Calculations on Zn at the Cr position in a sheet of CrPS$_{3}$Te (1 in 6) with PBEsol yield a computed HOMO-LUMO gap of 0.117 eV.

Calculations on a thin film exposing the (111) face of CoPt$_{3}$ (about 11 Å thick, with Zn for the outermost Co) with HSE03 yield a density of states within about 0.2 eV of the Fermi energy of 0.586 states/eV per atom, a near-E$_{F}$ spin polarization of 2.76 % and a largest atomic spin magnetic moment of 2.525 μ_B.

Calculations on Sn at the Ta position in Ta$_{2}$GaC MAX phase (P6$_{3}$/mmc) (1 in 16) with PBEsol yield a density of states within about 0.4 eV of the Fermi energy of 0.368 states/eV per atom.

Calculations on Ag at the Cu position in ZrCuGeAs (P4/nmm) (1 in 8) with r2SCAN yield a substitution energy E$_{sub}$ of 0.67 eV.

Calculations on Pb substituting for Sc (site 1 of 2) in Sc3InO6 (R-3) (1 in 12) with MS2 yield a net μ$_{spin}$ per cell of 1 μ_B and a largest atomic spin magnetic moment of 0.276 μ_B.

With r2SCAN, we obtain for a neutral Cr-on-Co antisite in CrMnCoSi (F-43m) (32-atom cell) (remark: doubtful: the cells may be in different spin or electronic states, so their differences needn't come from the stated change) a density of states within about 0.4 eV of the Fermi energy of 0.628 states/eV per atom, a near-E$_{F}$ spin polarization of -6.27 % and a net μ$_{spin}$ per cell of 59.89 μ_B.

Calculations on YInSn(11$\bar{2}$0) (P3m1) (6.9 Å film) with r2SCAN yield a density of states within about 0.2 eV of the Fermi energy of 0.658 states/eV per atom.

With LDA, we obtain for Se substituting for S (next to 2 La and 4 Y) in La3Y5S8 (R-3m) (1 in 16) a density of states within about 0.4 eV of the Fermi energy of 0.453 states/eV per atom.

Calculations on a neutral Sn-on-Ti antisite defect (next to 4 S and 2 Se) in a sheet of TiSnS$_{3}$Se (36-atom cell, from the pure elements) with LDA (remark: doubtful: it includes the strain energy of another functional's geometry) yield an E$_{f}$ of 2.95 eV.

With LDA, we obtain for Cs$_{2}$PbCl$_{2}$Br$_{2}$(1 0 0) (I4/mmm) (5.6 Å film) an E$_{vac}$ − E$_{VBM}$ of 5.68 eV.

Calculations on In at the Sn position in Ba$_{2}$Sr$_{3}$Ga$_{5}$Sn (P$\bar{6}$m2) (1 in 4) with r²SCAN+SOC (remark: doubtful) yield a density of states within about 0.4 eV of the Fermi energy of 0.353 states/eV per atom.

Calculations on Ti$_{5}$Hf$_{2}$C$_{2}$N$_{5}$ (C2/m) with PBEsol yield a density of states within about 0.4 eV of the Fermi energy of 0.332 states/eV per atom.

Calculations on BaCrO$_{4}$(0 0 1) (Cmcm) (7.9 Å film) with HSE06 yield a computed band gap of 4.28 eV. Measurements on bulk BaCrO4 (Pnma) find a band gap of 2.63 eV.

Calculations on Hf$_{2}$Zr$_{2}$N$_{3}$ (C2/m) with PET-MAD-S 1.6 (machine-learned potential) yield a lowest optical-branch frequency at the BZ center (negative for an imaginary mode) of 119.4 1/cm.

With r²SCAN+rVV10, we obtain for the neutral O vacancy (site 2 of 14) in alpha-Y$_{2}$Si$_{2}$O$_{7}$ (44-atom cell, from the pure elements) (remark: doubtful: it includes the strain energy of another functional's geometry) an E$_{f}$ of 6.07 eV.

With HSE06, we obtain for the (001) surface of ZrTiO4 (C2/m) (21.7 Å film) a computed direct band gap of 4.313 eV. Measurements on bulk ZrTiO4 (alloy, Pbcn) find a band gap of 3.65 eV (diffuse reflectance at room temperature).